Calculations on BaSrTi2O6 [P4mm] with r²SCAN+D3(BJ) yield a theoretical minimum direct energy gap of 2.680 eV. In experiments on BaSrTi2O6 (alloy, Pm-3m), the smallest direct gap is 3.96 eV (film, optical transmittance).